## SnGe in Pmma
r²SCAN results
density: 5.50 g/cm³
energy above the convex hull of competing phases: 72 meV atom⁻¹
cohesive energy E_c: 3.50 eV per atom
N(E_F): 0.05 per eV per atom

## orthorhombic Rb5ZnGeBr3 in Pmma
r²SCAN results
heat of formation: -1.21 eV per atom

## triclinic Cu2SiO5 in P-1
r²SCAN results
mean atomic volume: 12.9 A^3/atom

## Ag2Be2SnS5 in P21
r²SCAN+rVV10 results
heat of formation: -0.61 eV per atom

## hexagonal Cr3TaS8 in P-6m2
r²SCAN results
K_0: 34 GPa

## triclinic NiCu2GeAs3 in P-1, no spin
r²SCAN+rVV10 results
heat of formation: -0.06 eV per atom

## cubic Fe3Si in Pm-3n
r²SCAN results
G: 103 GPa
Young's modulus of elasticity: 259 GPa
experimental value: Fe3Si (Fm-3m): shear modulus = 88 GPa (experimental value quoted from Rausch and Kayser), Young's modulus = 203.07 GPa

## orthorhombic Bi2Mg10Te7(010) surface in Imm2
r²SCAN+rVV10 results
ionization potential: 5.21 eV

## KSbO3 in R-3, (0001) surface
r²SCAN+rVV10 results
ionization potential: 4.18 eV

## rhombohedral Sr9Ni2Pd19 in R-3m
r²SCAN results
G: 37 GPa
Young's modulus of elasticity: 98 GPa

## Ru3O8 in P21/c
r²SCAN+U results
density: 6.03 g/cm³
energy above the convex hull of competing phases: 163 meV atom⁻¹
N(E_F): 0.20 per eV per atom

## h-MnScO3
r²SCAN+U results
maximum local moment m_max: 3.24 Bohr magnetons
J_s: 0.28 T
E(lowest non-FM order) − E(FM): -61 meV per magnetic atom
experimental value: ordered moment = 4 μB (hexagonal YMnO3 type, for Mn, approximate, neutron diffraction)

## orthorhombic MgBeH4 in Pnma
HSEsol results
theoretical smallest valence-to-conduction band separation at the same k-point: 5.23 eV
density: 1.20 g/cm³
energy above the convex hull of competing phases: 0 meV atom⁻¹

## triclinic LaFe4Al8(-111) surface in P1
r²SCAN results
E_surf: 1.39 J/m2

## tetragonal NiMnF4 in I41md
r²SCAN+U results
density: 4.33 g/cm³
energy above the convex hull of competing phases: 7 meV atom⁻¹

## α-BeO
r²SCAN results
density: 3.03 g/cm³
energy above the convex hull of competing phases: -2964 meV atom⁻¹
cohesive energy E_c: 6.30 eV per atom
experimental value: density = 3 g/cm³ (alpha, hexagonal), cohesive energy = 1172 kJ/mol (heats of formation)

## monoclinic FeIn2SiSe6 in P21
r²SCAN+rVV10 results
magnetization M: 0.00 Bohr magnetons per atom

## tetragonal Cu2FeGaTe4 in P-4m2
HSE results
theoretical smallest valence-to-conduction band separation at the same k-point: 0.96 eV
theoretical band gap with SOC: 0.86 eV

## orthorhombic Ba3YN3 in Pnma
r²SCAN results
magnetization M: 0.00 Bohr magnetons per atom

## monoclinic Cu2IrO5 in P21/c
r²SCAN results
remark: the magnetic order is undecided
maximum local moment m_max: 0.79 Bohr magnetons
J_s: 0.00 T
magnitude of the spin polarisation P at the Fermi energy: 0.00 %
E(lowest non-FM order) − E(FM): -34 meV per magnetic atom

## tetragonal InTe in I4/mcm
r²SCAN+rVV10 results
density: 6.28 g/cm³
energy above the convex hull of competing phases: 67 meV atom⁻¹
cohesive energy E_c: 2.95 eV per atom
N(E_F): 0.02 per eV per atom
experimental value: density = 6.29 g/cm³ (298 K)

## Zn3O in P3m1
r²SCAN results
heat of formation: -0.64 eV per atom

## Pb2InGaTe5 in P3m1
r²SCAN+rVV10 results
mean atomic volume: 35.0 A^3/atom

## tetragonal ZrMn4Si2(100) surface in P42/mnm
r²SCAN results
work function: 3.93 eV

## monoclinic Ti3CrC in C2/m
r²SCAN results
mean atomic volume: 13.9 A^3/atom

## cubic Hf3NbFe2 in Fd-3m
r²SCAN results
maximum local moment m_max: 2.34 Bohr magnetons
J_s: 0.00 T
magnitude of the spin polarisation P at the Fermi energy: 0.00 %
E(lowest non-FM order) − E(FM): -43.6 meV per magnetic atom

## triclinic In2TeS5 in P1
HSE results
theoretical band gap E_g: 2.59 eV

## hexagonal LuMoGe in P-62m
r²SCAN results
maximum local moment m_max: 0.80 Bohr magnetons
J_s: 0.00 T
magnitude of the spin polarisation P at the Fermi energy: 0.00 %
E(lowest non-FM order) − E(FM): -8 meV per magnetic atom

## monoclinic Cu2Mg2O3 in Pm
r²SCAN results
density: 5.28 g/cm³
energy above the convex hull of competing phases: 38 meV atom⁻¹
cohesive energy E_c: 4.70 eV per atom
N(E_F): 0.09 per eV per atom

## ZnMo2O5 in P3m1
r²SCAN+U results
heat of formation: -1.86 eV per atom

## monoclinic Si2B11P(010) surface in Cm
r²SCAN results
E_surf: 2.93 J/m2

## hexagonal MnO in P63/mmc
r²SCAN+U results
mean atomic volume: 11.0 A^3/atom
experimental value: MnO (Fm-3m): volume = 10.99 Å³/atom (diffraction)